Computed values

## Cd2SiO4(010) surface [Pbam, No. 55], d_slab = 9.7 Å
PBEsol+D3 results
calculated electronic band gap: 0.50 eV

## NaSi2 [P4132, No. 213]
DFT-HSE06 results
calculated electronic band gap: 0.00 eV

## ordered In0.5Al0.5N [Pmn21, No. 31]
LAK results
calculated electronic band gap: 1.71 eV
measured: In0.5Al0.5N (alloy, wurtzite, P63mc): optical gap 2.56 eV (film, sputtered on sapphire, degenerate n-type 10^20-10^21 cm-3, Burstein-Moss shifted)

## PtS2 [P-3m1, No. 164], free-standing 2D crystal, 1-layer
HSE03 results
calculated electronic band gap: 2.51 eV
measured: PtS2 (1T layered, P-3m1): band gap 1.03 eV (few layers, film, 3.8 nm, 77 K, STS)

## CaO, (001)-oriented film, ca. 14 Å thick
DFT-PBEsol results
calculated electronic band gap: 3.07 eV

## InAg3 [P-3m1, No. 164]
DFT-PBEsol results
calculated electronic band gap: 0.00 eV

## β-InSe, free-standing 2D crystal, 1-layer
HSE06@PBE results
calculated electronic band gap: 2.29 eV
measured: InSe (P63/mmc): band gap 1.34 eV (as the energy of the lowest free exciton, at 17 K, by optical absorption, on a single crystal)

## ZnY2Se4 spinel
DFT-PBE results
calculated electronic band gap: 0.25 eV

## 9R-ZnS(11-20) surface [R3m, No. 160], d_slab = 7.7 Å
RPBE+U results
calculated electronic band gap: 3.04 eV
measured: bulk ZnS (phase not stated): band gap 3.8 eV (298 K)

## AlAs, (10-10)-oriented film, thickness ~14 Å, P replacing the outermost As atoms
DFT-HSE06 results
calculated electronic band gap: 2.24 eV

## Si2CGe [P3m1], (11-20) surface, 5.2 Å film
DFT (LDA) results
calculated electronic band gap: 0.00 eV

## Ta [Im-3m, No. 229]
rev-vdW-DF2 results
calculated electronic band gap: 0.00 eV
measured: band gap 0 eV (a metal, no gap)

## ZrSSe [P3m1], sheet, 1 layer
rev-vdW-DF2 results
calculated electronic band gap: 0.65 eV
measured: ZrSSe (P-3m1): band gap 1.46 eV (single crystal, n-type, approximate)

## Co3Fe2(001) surface [I4/mmm, No. 139], d_slab = 14.2 Å
DFT-PBE results
calculated electronic band gap: 0.00 eV

## AuPt3(111) surface [Pm-3m, No. 221], d_slab = 6.9 Å
DFT-PBEsol results
calculated electronic band gap: 0.00 eV

## ordered CdSe0.5Te0.5 [P3m1, No. 156]
PBE0@PBE results
calculated electronic band gap: 1.58 eV

## ordered Hf0.25Zr0.75O2 [P1, No. 1]
DFT-PBEsol results
calculated electronic band gap: 3.63 eV

## Ga3PO7 [R3m]
DFT-r2SCAN results
calculated electronic band gap: 3.76 eV

## Bi4O4TeSe [Cmmm, No. 65]
DFT-r2SCAN results
calculated electronic band gap: 0.45 eV

## Be2CaP2 [C2/m, No. 12]
PBE+D3 results
calculated electronic band gap: 0.68 eV

## wurtzite GeC
revPBE+D3(BJ) results
calculated electronic band gap: 2.61 eV

## Cu2ClBr [Pmc21], (010) surface, 6.6 Å film
DFT (LDA) results
calculated electronic band gap: 1.36 eV

## ordered TaAs0.5P0.5 [P-6m2, No. 187]
DFT-PBEsol results
calculated electronic band gap: 0.00 eV

## Sn2S3Se [Cm]
PBE0@PBE results
calculated electronic band gap: 2.38 eV